DFT results

According to HSE06@PBE, tetragonal Ga2HgSe4 (No. 82) (on the lattice of HgGa2S4) has a calculated band gap of 1.97 eV. When unstrained Ga2HgSe4 (defect chalcopyrite, I-4) is measured, the band gap is 1.95 eV (298 K). According to HSE06@PBE, hexagonal GaInO3 (+1.6% uniaxial strain along [0001]) has a calculated band gap of 3.09 eV. In the lab, unstrained GaInO3 (β-Ga2O3 type, C2/m) shows a band gap of 3.3 eV (approximate). According to r²SCAN, C54 Si2Ti (No. 70) (at 6 GPa) has a calculated band gap of 0.00 eV. In experiments on Si2Ti (Fddd) at ambient pressure, the band gap is 0 eV (a metal, no gap). At the PBE0@PBE level, rhombohedral AlBN2 (No. 160) (-1% biaxial strain in the (11-20) plane) shows a calculated band gap of 5.08 eV. According to WC, orthorhombic N2TaV (No. 44) has a calculated band gap of 0.00 eV. According to HSE06@PBE, rhombohedral InRbSe2 (No. 166) has a calculated band gap of 1.86 eV. According to WC, hexagonal CdSe (No. 194) has a calculated band gap of 0.00 eV. Experiment gives CdSe (phase not stated) a band gap of 1.73 eV (bulk (large) crystals). At the HSE06 level, wurtzite InN (P63mc) (+1% uniaxial strain along [0001]) shows a calculated band gap of 0.67 eV. As measured, unstrained InN (P63mc) has a band gap of 0.7 eV (300 K, direct). At the PBE0 level, zincblende BP shows a calculated band gap of 2.84 eV. Experimentally, it has a band gap of 2.0 eV (zinc blende). According to LDA, BaZn2Si2 (I4/mmm) has a calculated band gap of 0.00 eV. According to PBE, zincblende CdTe (-1.5% uniaxial strain along [001]) has a calculated band gap of 0.54 eV. Measurements on unstrained CdTe (F-43m) find a band gap of 1.56 eV (0 K). At the LDA level, L12 ZrIr3 (Pm-3m) (-1.5% biaxial strain in the (001) plane) shows a calculated band gap of 0.00 eV.